{"compound": "Mg2GeZnO4", "space_group": "P4mm", "system": "using the Mg2CdZnO4 cell parameters", "method": "SevenNet-l3i5 (machine-learned potential)", "remark": "without LO-TO splitting", "ω_max(Γ) [cm⁻¹]": 566}
{"compound": "WTiCAl", "space_group": "R3m", "method": "DFT (PBE)", "remark": "without LO-TO splitting", "ω_max(Γ) [cm⁻¹]": 694}
{"compound": "ordered AlSb0.5As0.5", "space_group": "P-4m2", "method": "PET-OMat-S (machine-learned potential)", "remark": "without LO-TO splitting", "ω_max(Γ) [cm⁻¹]": 355}
{"compound": "Pb2Si4CGe5", "space_group": "P3m1", "method": "PET-OMat-S (machine-learned potential)", "remark": "without LO-TO splitting", "ω_max(Γ) [cm⁻¹]": 696}
{"compound": "CsCl-type AuZn", "system": "ε_biax = -2.4% in the (001) plane", "method": "SevenNet-0 (machine-learned potential)", "remark": "without LO-TO splitting", "ω_max(Γ) [cm⁻¹]": 116}
{"compound": "NiFePBr", "system": "freestanding sheet, uniaxially strained in-plane by +1.6%, normal to a shortest lattice vector, remaining dimensions unchanged", "method": "PET-OMat-S (machine-learned potential)", "remark": "without LO-TO splitting", "ω_max(Γ) [cm⁻¹]": 377}
{"compound": "KO4I", "space_group": "I41/a", "method": "PBEsol+D3", "remark": "without LO-TO splitting", "ω_max(Γ) [cm⁻¹]": 765}
{"compound": "Sn3SeTe2", "space_group": "P-3m1", "system": "P = 8 GPa", "method": "PET-OMAD-S (machine-learned potential)", "remark": "without LO-TO splitting", "ω_max(Γ) [cm⁻¹]": 161}
{"compound": "Cd2ZnTe3", "space_group": "Imm2", "system": "-2% biaxial strain in the (010) plane", "method": "DFT (PBEsol)", "remark": "without LO-TO splitting", "ω_max(Γ) [cm⁻¹]": 182}
{"compound": "Bi3AsSeTe5", "space_group": "Cm", "method": "GFN1-xTB (tight binding)", "remark": "without LO-TO splitting", "ω_max(Γ) [cm⁻¹]": 199}
{"compound": "CaPbZr2O6", "space_group": "Pmm2", "method": "SevenNet-l3i5 (machine-learned potential)", "remark": "without LO-TO splitting", "ω_max(Γ) [cm⁻¹]": 715}
{"compound": "ordered Zn0.5Hg0.5Te", "space_group": "R3m", "system": "ε_biax = +1% in the (0001) plane", "method": "Stillinger-Weber (force field)", "remark": "without LO-TO splitting", "ω_max(Γ) [cm⁻¹]": 264}
{"compound": "BaPbZr2O6", "space_group": "Pmm2", "method": "DFT (LDA)", "remark": "without LO-TO splitting", "ω_max(Γ) [cm⁻¹]": 729}
{"compound": "B2 TiZn", "space_group": "Pm-3m", "system": "ε_biax = -1.6% in the (001) plane", "method": "PET-MAD-S 1.6 (machine-learned potential)", "remark": "without LO-TO splitting", "ω_max(Γ) [cm⁻¹]": 227}
{"compound": "silicon carbide", "space_group": "F-43m", "system": "using the GeC cell parameters", "method": "PET-OMAD-S+D3(BJ) (machine-learned potential)", "remark": "without LO-TO splitting", "ω_max(Γ) [cm⁻¹]": 682, "measured": "unstrained SiC (3C (zinc blende), F-43m): highest zone-centre phonon = 797.5 cm⁻¹ (292 K, FTIR reflectance)"}
{"compound": "In2AlPSb2", "space_group": "P3m1", "system": "using the In2GaPSb2 cell parameters", "method": "DFT (PBE)", "remark": "without LO-TO splitting", "ω_max(Γ) [cm⁻¹]": 310}